When SrTiO3 (cubic perovskite, Pm-3m) at ambient pressure is measured, the band gap is 3.2 eV.
Task: estimate the PBEsol result for cubic SrTiO3 (space group #221) (at 4 GPa).
Answer: calculated energy band gap 1.85 eV

Q: What does PBE give for cubic Mg4HfSiO8 (space group #216)?
A: The calculated energy band gap is 4.39 eV.

In the lab, GaAlO3 (alloy, R-3c) shows a band gap of 6.45 eV (film, XPS energy-loss onset).
Task: estimate the HSE06@PBE result for monoclinic GaAlO3 (space group #4) (+1.5% uniaxial strain along [100], other dimensions held).
Answer: calculated energy band gap 5.09 eV

Task: estimate the LAK result for orthorhombic MgHg2S3 (space group #31).
Answer: calculated energy band gap 0.89 eV

In experiments on CdTe (P63mc), the band gap is 1.47 eV (film, UV-Vis absorption).
Q: What does GW (G₀W₀@PBE) give for hexagonal CdTe?
A: The calculated energy band gap is 1.28 eV.

Q: What does AM05 give for trigonal ordered Hf0.5Ti0.5N (space group #164) (on the lattice of HfMoN2)?
A: The calculated energy band gap is 0.00 eV.

Task: estimate the LDA result for trigonal HfZr2S6 (space group #164).
Answer: calculated energy band gap 0.00 eV

Experimentally, GaN (phase not stated) has a band gap of 3.5 eV (2 K, unstrained, undoped, free-exciton photoluminescence).
Q: What does RPBE give for hexagonal GaN (space group #194)?
A: The calculated energy band gap is 0.99 eV.